First-principles data

Calculations on KScRu2O6 (I-42m) with PBEsol yield an average volume per atom of 11.2 Å³/atom.
With PET-OMat-S (machine-learned potential), we obtain for η2-CuAl ((001)-plane biaxial strain: -2.4%) an average volume per atom of 13.6 Å³/atom. Experimentally, unstrained CuAl (C2/m) has a volume of 14.03 Å³/atom (diffraction).
Calculations on zinc-blende SiGe ((001)-plane biaxial strain: -1.5%) with PBE yield a lowest ω_opt(Γ) (< 0 if imaginary) of 406.2 cm⁻¹.
With WC, we obtain for a sheet of TiSSe (on the lattice of SnSSe) a computed minimum direct band gap of 0.638 eV.
With PBE, we obtain for Ti2PbSrO6 (#123) (-2% [001] uniaxial strain) an a-axis length of 3.974 Å, a lattice constant c of 7.752 Å, a ρ of 6.601 g/cm³, a mean NN distance of 2.123 Å, a minimum first-shell distance around Pb of 2.803 Å and a maximum distance from Pb to its first-shell neighbors of 2.810 Å.
Calculations on Au3AgSn4 (P2/m) with PET-OMat-S (machine-learned potential) yield an average volume per atom of 24.0 Å³/atom.
Calculations on Si3C2 (#8) (+0.8% [010] uniaxial strain) with PBEsol yield a density of states N(E) averaged over approximately EF ± 0.2 eV of 0.152 states/eV per atom.
With PBE, we obtain for BaSnO3 (P63/mmc) (on the lattice of BaTiO3) a computed minimum direct band gap of 2.861 eV. In the lab, unstrained BaSnO3 (cubic perovskite, Pm-3m) shows a smallest direct gap of 3.57 eV (single crystal, 300 K, STEM-EELS).
Calculations on Mn5Si3 (P63/mcm) (+3% biaxial strain in the (0001) plane) with rev-vdW-DF2 yield a computed band gap of 0.00 eV. In the lab, unstrained Mn5Si3 (P63/mcm) shows a band gap of 0 eV (metallic, no gap).
With LDA, we obtain for GeSi5N8 (#6) ((001)-plane biaxial strain: -1%) a computed band gap of 4.09 eV.
With PBEsol, we obtain for PdBi (#194) (+0.8% [1-100] uniaxial strain) a density of states N(E) averaged over approximately EF ± 0.2 eV of 0.484 states/eV per atom, an avg. Fermi velocity vF of 8.481 10⁵ m/s, a strain-induced change in total energy of 0.232 meV atom⁻¹ and an applied uniaxial stress (σ > 0 for tension) of 0.402 GPa.
Calculations on Be2NaBO3F2 (#155) with SevenNet-l3i5 (machine-learned potential) yield a lowest ω_opt(Γ) (< 0 if imaginary) of -73.31 cm⁻¹.